DFT results

compound & space group & case & theory & remark & result & expt. \\
\hline
Ge7Si3 & I-4m2 & Sb substituting for Ge (site 3 of 4), 1 in 21 & DFT-HSE06 & doubtful: the k-mesh, or the interpolation on it, may be too coarse & calculated widest gap near the Fermi level 0.881 eV & - \\
AgC2O2 & P2_1/c & P-for-C substitution (P_C) (site 2 of 2), x_P = 12.5% & DFT-HSE06 & - & calculated widest gap near the Fermi level 0.479 eV; calculated gap between filled and empty levels 0.000 eV & - \\
wurtzite-stannite HgCu2GeS4 & Pmn2_1 & Cd-for-Hg substitution (Cd_Hg), substituted fraction x = 1/4 & HISS & - & calculated widest gap near the Fermi level 1.947 eV; calculated gap between filled and empty levels 1.947 eV & undoped HgCu2GeS4 (high-temperature orthorhombic, Pmn21): band gap = 1.6 eV \\
silver tetraiodomercurate(II) & P-42m & Cd-for-Hg substitution (Cd_Hg), x_Cd = 25% & DD-r2SCANH & - & calculated widest gap near the Fermi level 2.913 eV; calculated gap between filled and empty levels 2.913 eV & Ag2HgI4 (I-4): band gap = 2.45 eV (nanostructure, diffuse reflectance) \\
MgO2 & Pa-3 & - & M05-2X & - & calculated widest gap near the Fermi level 10.06 eV; calculated gap between filled and empty levels 10.06 eV & MgO2 (Pa-3): optical gap = 4.41 eV (nanostructure, UV-Vis absorption) \\
Sc2I3 & C2/m & - & HISS & - & calculated widest gap near the Fermi level 0.841 eV; calculated gap between filled and empty levels 0.841 eV & - \\
Sn4Ge3Si5 & Pm & neutral native Si interstitial (Si_i), 24-atom supercell & HISS & - & calculated widest gap near the Fermi level 0.207 eV; calculated gap between filled and empty levels 0.207 eV & - \\
Zn4Cd4Se7Te & P3m1 & neutral Se-site vacancy (V_Se) (site 5 of 7), 48-atom supercell & DFT-HSE06 & - & calculated widest gap near the Fermi level 0.276 eV; calculated gap between filled and empty levels 0.276 eV; net spin moment of the cell 0.003 μB; largest spin moment on one atom 0.000 μB & - \\
Zr2HfN2O3 & Cm & neutral antisite Zr on the Hf sublattice (Zr_Hf) (next to 3 N and 3 O), 32-atom supercell & DFT-HSE06 & - & calculated widest gap near the Fermi level 4.132 eV; calculated gap between filled and empty levels 4.132 eV & - \\
ZnCd3S4 & R3m & - & DFT-HSE06 & - & calculated widest gap near the Fermi level 2.228 eV; calculated gap between filled and empty levels 2.228 eV & - \\
CaWO4 & C2/c & Zr substituting for Ca, 1 in 4 & B1WC & doubtful: the moment doesn't fit the electron count, so bands are partly filled on this k-mesh & calculated widest gap near the Fermi level 3.128 eV; calculated gap between filled and empty levels 0.000 eV; net spin moment of the cell 1.5 μB; largest spin moment on one atom 0.735 μB & - \\
Zn6CdO7 & Imm2 & - & DFT-HSE06 & - & calculated widest gap near the Fermi level 2.053 eV; calculated gap between filled and empty levels 2.053 eV & - \\
triclinic W2La2O9 & - & Bi-for-W substitution (Bi_W) (5-fold site), substituted fraction x = 1/4 & AM05 & doubtful & calculated widest gap near the Fermi level 1.446 eV & - \\
RhCuSiS4 & Imma & neutral native Si interstitial (Si_i), 56-atom supercell & HISS & - & calculated widest gap near the Fermi level 1.025 eV & - \\
Zr3GeO8 & I-42m & - & B3PW91 & - & calculated widest gap near the Fermi level 6.064 eV; calculated gap between filled and empty levels 6.064 eV & - \\
Hf3S2SeTe3 & - & neutral Se-site vacancy (V_Se) in a sheet, 36-atom supercell & DFT-HSE06 & doubtful: the k-mesh, or the interpolation on it, may be too coarse & calculated widest gap near the Fermi level 0.557 eV; net spin moment of the cell 2 μB; largest spin moment on one atom 0.125 μB & - \\
In3Ga3As2Sb4 & Pmm2 & B substituting for Ga (site 1 of 3), 1 in 6 & DFT-HSE06 & - & calculated widest gap near the Fermi level 0.276 eV; calculated gap between filled and empty levels 0.276 eV & - \\
LaOH & R-3m & - & DFT-HSE06 & - & calculated widest gap near the Fermi level 4.145 eV; calculated gap between filled and empty levels 4.145 eV & - \\
SrSnO3 & Imma & - & DD-RSH-CAM & - & calculated widest gap near the Fermi level 4.894 eV; calculated gap between filled and empty levels 4.894 eV & SrSnO3 (Pnma): band gap = 4.1 eV \\
wolframite indium tantalate & P2/c & - & r2SCAN0 & - & calculated widest gap near the Fermi level 6.451 eV; calculated gap between filled and empty levels 6.451 eV & - \\
ilmenite nickel titanium oxide & R-3 & Ta-for-Ni substitution (Ta_Ni), substituted fraction x = 1/8 & rVV10+U & not the ground state & calculated widest gap near the Fermi level 2.575 eV; calculated gap between filled and empty levels 0.116 eV & - \\
SiO2 & P212121 & Mg substituting for Si (site 2 of 2), 1 in 16 & DFT-HSE06 & - & calculated widest gap near the Fermi level 5.424 eV; calculated gap between filled and empty levels 0.765 eV; net spin moment of the cell 2 μB; largest spin moment on one atom 0.390 μB & undoped SiO2 (phase not stated): band gap = 9.0 eV (300 K) \\
Sr2HgP2 & Cmc21 & - & DFT-HSE06 & - & calculated widest gap near the Fermi level 1.070 eV; calculated gap between filled and empty levels 1.070 eV & - \\
TiHfGe2O8 & Pm & S-for-O substitution (S_O) (site 7 of 8), substituted fraction x = 1/32 & r2SCAN+rVV10 & doubtful: the cells may differ in a second way, such as a distortion that only some of them made, so their differences needn't come from the stated change & calculated widest gap near the Fermi level 2.225 eV; calculated gap between filled and empty levels 2.225 eV & - \\